| Formula | Symmetry | Case | measured | Functional | Remark | Magnetic moment per atom [Bohr magnetons per atom] |
|---|---|---|---|---|---|---|
| MnGe2 | I4/mcm | - | - | optB86b-vdW | - | 0.52 |
| HfVAu4 | P4/mmm | - | - | HSE06 | - | 0.35 |
| FeZn (110) | P4/mmm | 8.9 Å thin film | - | HSE06 | doubtful: the cells may be in different spin or electronic states, so their differences needn't come from the stated change | 1.41 |
| MnFe2Ni3 | P4/nmm | - | - | HISS | - | 1.93 |
| MoZnInF6 (11-20) | P312 | 8.2 Å thin film | - | LDA | - | 0.33 |
| Fe2Co (10-10) | P-3m1 | 10.3 Å thin film | - | HSE06 | - | 2.54 |
| KTbS2 (11-20) | R-3m | 8.0 Å thin film | - | HSE06 | - | 1.50 |
| ZrCo2Al | Pm-3m | - | ZrCo2Al (Fm-3m): saturation moment per atom 0.1975 μB | PBEsol | - | 0.23 |
| Mn2Co4AlSn | C2/m | - | - | r2SCAN | - | 1.17 |
| Ti2In5 | - | film with its surfaces parallel to the (100) planes, thickness ≈ 10 Å, Zn substituted for the outermost In | - | HSE12s | - | 0.46 |
| GdNiGa | P-62m | - | - | r2SCAN | - | 2.46 |
| CsFeGaF6 | P312 | - | - | PBEsol | - | 0.44 |
| MnFe2Ni (11-20) | P-6m2 | 4.9 Å thin film | - | r2SCAN | - | 2.73 |
| Rh3Ni | Fmmm | - | - | HSEsol | - | 0.54 |
| plutonium oxychloride (PuOCl) | P4/nmm | - | - | r2SCAN | - | 1.67 |
| V2Se3 (010) | P-1 | 13.2 Å thin film | - | HSEsol | not the ground state | 0.80 |